crystal; space group; system; functional; remark; result; measured
ordered Hf₀.₂₅Ti₀.₇₅O₂; #8; neutral O vacancy (site 1 of 8), 36 atoms/cell; HSE03; -; "calculated maximum gap around the Fermi energy 3.118 eV; calculated occupied-unoccupied gap 0.000 eV; largest on-site spin moment 0.384 μB"; -
tetragonal CsPb₂Br₅; -; K-on-Cs substitution, 1-in-4 replacement; HSE06 hybrid DFT; -; "calculated maximum gap around the Fermi energy 3.995 eV; calculated occupied-unoccupied gap 3.995 eV"; undoped CsPb2Br5 (I4/mcm): optical gap 3.8 eV (powder, diffuse reflectance onset)
alpha-BiFeO₃; -; Ti-on-Fe substitution, 1-in-6 replacement; DFT (PBEsol); doubtful: the moment doesn't fit the electron count, so bands are partly filled on this k-mesh; "calculated maximum gap around the Fermi energy 0.848 eV; calculated occupied-unoccupied gap 0.000 eV"; -
3C-SiC; F-43m; -; HSE06 hybrid DFT; -; "calculated maximum gap around the Fermi energy 2.251 eV; calculated occupied-unoccupied gap 2.251 eV"; band gap 2.39 eV (3C)
Sc3In4GaBAl3N12; P3; neutral Li interstitial, 24-atom cell; optB88-vdW; -; "calculated maximum gap around the Fermi energy 1.049 eV; calculated occupied-unoccupied gap 0.000 eV"; -
ordered Sn₀.₇₅Ge₀.₂₅O₂; #71; -; HSE06@PBE; -; "calculated maximum gap around the Fermi energy 2.334 eV; calculated occupied-unoccupied gap 2.334 eV"; -
LiYNCl; R3m; neutral N vacancy, 28-atom cell; PBE0@PBE; -; "calculated maximum gap around the Fermi energy 1.965 eV; calculated occupied-unoccupied gap 1.141 eV; total magnetization of the cell 1 μB; largest on-site spin moment 0.080 μB"; -
Sn3Si4Ge7; Cm; -; r2SCAN meta-GGA; -; "calculated maximum gap around the Fermi energy 0.320 eV; calculated occupied-unoccupied gap 0.320 eV"; -
Zr₃GeO₈; #121; Y-on-Zr substitution (8-fold site), 1-in-6 replacement; DFT (PBEsol); -; "calculated maximum gap around the Fermi energy 4.069 eV; calculated occupied-unoccupied gap 0.000 eV"; -
wurtzite BeTe; P63mc; neutral Be interstitial, 48-atom cell; HSE06 hybrid DFT; doubtful; calculated maximum gap around the Fermi energy 1.276 eV; undoped BeTe (F-43m): band gap 2.8 eV
CdS; R3m; N substituting for S (site 3 of 7), 14.3% N; rSCAN; -; "calculated maximum gap around the Fermi energy 0.214 eV; calculated occupied-unoccupied gap 0.000 eV"; undoped CdS (wurtzite, P63mc): band gap 2.45 eV (direct)
ordered Sc₀.₅In₀.₅N; #141; -; DFT (PBEsol); -; "calculated maximum gap around the Fermi energy 1.533 eV; calculated occupied-unoccupied gap 1.533 eV"; -